Benchmark for LaBS3 (Pna21)

Band gap. Calculations give 2.74 eV with r2SCAN+rVV10, 3.35 eV with HSEsol, 3.97 eV with an optimally tuned hybrid with spin-orbit coupling, 2.12 eV with GGA-PBE, 3.47 eV with HSE and 2.78 eV with r²SCAN. Measurements give 3.18 eV and 2.9 eV (powder, diffuse reflectance).